First-principles data

* Na2NiO2 in Cmc21: r2SCAN formation enthalpy -1.39 eV per atom
* Dy3 Pt8 Sb4 in No. 215: PBE D_calc 14.02 g cm⁻³, energy above the convex hull of competing phases 167 meV/atom, density of states at the Fermi level 0.54 per eV per atom
* Ar1 F4 Ni1 in No. 14: HSE06 computed E_gap 0.00 eV
* Fe2(TeO3)3 (ferric tellurite) in No. 176: r²SCAN+U D_calc 4.92 g cm⁻³, energy above the convex hull of competing phases 20 meV/atom
* Sr2GdMoO6 in P21/c: r²SCAN+U magnetization M 0.00 Bohr magnetons per atom
* M-type lutetium orthotantalate in No. 15: r2SCAN (remark: without LO-TO splitting) highest phonon wavenumber at q = 0 (without LO–TO splitting) 818 1/cm
* Ag1 F4 Ni1 in No. 14: r2SCAN (remark: the magnetic order is undecided) magnetization M 0.17 Bohr magnetons per atom
* Fe1 I1 Te1 in No. 59: r²SCAN+rVV10 D_calc 5.78 g cm⁻³, cohesive energy per atom 3.07 eV per atom, density of states at the Fermi level 0.409 per eV per atom
* Co1 Pt1 V1 in No. 44, no spin: r2SCAN D_calc 13.25 g cm⁻³, cohesive energy per atom 5.27 eV per atom, density of states at the Fermi level 0.92 per eV per atom
* BaMn2N2 in I4/mmm: HSE06 computed Eg^dir 1.53 eV, D_calc 6.07 g cm⁻³
* CsTaF6 in P63mc: PBE cell volume per atom 38.3 Å³/atom
* L12 ScPt3: PBE formation enthalpy -1.04 eV per atom; vs experiment: formation enthalpy = -380 kJ/mol
* C2 Gd1 Ru1 in No. 63: r2SCAN maximum magnetic moment on an individual atom 6.97 μB, μ_0M_s 1.51 T, abs(P(EF)) 1 %, min(E_non-FM) − EFM 2 meV per magnetic atom
* K3 P5 Ru4 in No. 11: r²SCAN+rVV10 formation enthalpy -0.63 eV per atom
* LuI3 (lutetium triiodide) in No. 194: HSE06+D3 computed E_gap 2.55 eV; vs experiment: LuI3 (R-3): band gap = 4.2 eV
* LiOsWO6 in R3: r2SCAN maximum magnetic moment on an individual atom 1.07 μB, μ_0M_s 0.00 T, abs(P(EF)) 0.0 %, min(E_non-FM) − EFM -157 meV per magnetic atom
* Ca2Fe2O5 in P4mm: r²SCAN+U D_calc 4.13 g cm⁻³; vs experiment: Ca2Fe2O5 (Pnma): density = 4 g/cm³
* Mn2 Ni1 O6 V1 in No. 1, element: V: PBEsol+U+V (U and V by linear response) PBEsol+U+V max. site moment 4.01 μB
* C2 Re1 U1 in No. 62: r2SCAN D_calc 15.09 g cm⁻³, energy above the convex hull of competing phases -11 meV/atom, cohesive energy per atom 7.32 eV per atom, density of states at the Fermi level 0.48 per eV per atom
* Rb2(OH)2·H2O in No. 1: r²SCAN+rVV10 magnetization M 0.00 Bohr magnetons per atom
* rhombohedral indium(II) selenide: vdW-DF3-opt2 D_calc 5.45 g cm⁻³, energy above the convex hull of competing phases -18 meV/atom; vs experiment: density = 5.53 g/cm³ (rhombohedral)
* Cs2NaTcBr6 in Fm-3m: r²SCAN+rVV10 formation enthalpy -1.41 eV per atom
* Mn4 S8 Ta1 in No. 156: r2SCAN magnetization M 0.00 Bohr magnetons per atom
* Al1 Ce1 Si2 in No. 164: r2SCAN maximum magnetic moment on an individual atom 0.90 μB, μ_0M_s 0.14 T, abs(P(EF)) 26 %, min(E_non-FM) − EFM 4 meV per magnetic atom